Calculated properties

SCAN run on Ag7Ca2 (Cmcm, orthorhombic), (001)-oriented surface, d_slab = 14.3 Å finished: work function = 4.01 eV
DFT-PBE run on NiPtW (Imm2, orthorhombic), (100)-oriented surface, d_slab = 6.8 Å finished: work function = 4.39 eV
LAK run on FeB2 (Pnma), (100) surface, 7.2 Å film finished: work function = 5.07 eV
DFT-PBEsol run on Cu2TeSe (P-6m2, hexagonal), (11-20)-oriented surface, d_slab = 6.1 Å finished: work function = 5.13 eV
DFT-r2SCAN run on MgY2C2 (P-6m2), (11-20) surface, 3.7 Å film finished: work function = 3.08 eV
AM05 run on Ba2GeSi (Amm2, orthorhombic), (010)-oriented surface, d_slab = 7.5 Å finished: work function = 1.95 eV
DFT-PBE run on Ti2NO (R-3m, rhombohedral), (11-20)-oriented surface, d_slab = 9.0 Å finished: work function = 2.96 eV
optB88-vdW run on tantalum diselenide (TaSe2) (P6_3/mmc, hexagonal), freestanding sheet, layer count 1 finished: work function = 5.54 eV; vs measured: TaSe2 (P63/mmc): work function = 5.5 eV (film, 4 layers, in-situ ultraviolet photoemission)